Computed values

rVV10 run on vanadium ditelluride (P6_3mc, no. 186) finished: electronic density of states near the Fermi level (within about 0.2 eV) = 0.916 states/eV per atom, spin polarization near the Fermi level = 70.11 %, maximum local spin moment = 1.329 Bohr magnetons
PBEsol run on CaTlN (P4/nmm, no. 129) finished: volume = 18.8 Å3/atom
PBEsol run on AlB3N4 (P-43m), at 8 GPa finished: frequency of the lowest Γ-point optical mode (negative values denote imaginary frequencies) = 454.8 1/cm, average κ_L at room temperature = 169.2 W/m-K, directionally averaged lattice thermal conductivity at room temperature without isotope scattering = 179.2 W/m-K
r2SCAN run on ordered GaP0.2As0.8 (I-4m2, no. 119) finished: frequency of the lowest Γ-point optical mode (negative values denote imaginary frequencies) = 65.01 1/cm, average κ_L at room temperature = 32.51 W/m-K, basal-plane (⊥ c) lattice thermal conductivity at room temperature = 36.71 W/m-K, directionally averaged lattice thermal conductivity at room temperature without isotope scattering = 33.18 W/m-K [observed: GaP0.2As0.8 (alloy, F-43m): thermal conductivity 0.2 W/(cm K) (polycrystal, 273 K, Te-, Se- or Si-doped, n = 2-4e18 cm-3)]
r2SCAN run on Zr4Ta (P-1) finished: electronic density of states near the Fermi level (within about 0.4 eV) = 1.557 states/eV per atom, highest Γ-point phonon frequency of the simulation cell = 164.2 1/cm
r²SCAN+rVV10 run on Ni4LiSb (C2/m, no. 12) finished: electronic density of states near the Fermi level (within about 0.2 eV) = 0.750 states/eV per atom
SCAN run on Pt2CuAl (I4/mmm, no. 139) finished: E_form = -0.88 eV per atom
SevenNet-l3i5 (machine-learned potential) run on NbPt2Ni (C2/m, no. 12) finished: highest Γ-point phonon frequency of the simulation cell = 208.2 1/cm
PBEsol run on ordered Mg0.5Cd0.5Sc (P4/mmm, no. 123), on the lattice of MgSc2In (remark: without LO-TO splitting) finished: highest Γ-point phonon frequency = 273 1/cm
r2SCAN run on K2SbBr5 (C2, no. 5) finished: mean electronic dielectric constant ε_∞ = 2.926, mean long-wavelength refractive index = 1.711
rVV10 run on Zn4Se3Te (Pmm2) finished: volume = 24.4 Å3/atom
PBEsol run on MgSnS3 (Pnma, no. 62) finished: E_form = -0.72 eV per atom
r²SCAN+D3(BJ)-ATM run on Cs2CdSeS (Ima2, no. 46) finished: E_form = -1.24 eV per atom
optB88-vdW run on ZnAu (R-3m, no. 166), 2 + 2 superlattice finished: electronic density of states near the Fermi level (within about 0.4 eV) = 0.299 states/eV per atom
r2SCAN run on ZnGa2SiN4 (I-42m, no. 121) finished: static dielectric constant ε_0 = 9.6
PBEsol run on eta-AuSn4 (Ccce, no. 68), -0.8% uniaxial strain along [100] finished: volume = 24.8 Å3/atom [observed: unstrained AuSn4 (Aea2): volume 24.84 Å³/atom (diffraction)]